Simulation summary

DFT (LDA) run on hafnium disulfide (HfS2) (Fd-3m, no. 227), (0 0 1) face, 5.1 Å slab finished: theoretical bandgap energy = 1.43 eV [experiment: bulk HfS2 (1T octahedral layered, P-3m1): band gap = 1.96 eV]
DFT-PBEsol run on intermetallic Sc3Zr (P4/mmm, no. 123) finished: theoretical bandgap energy = 0.00 eV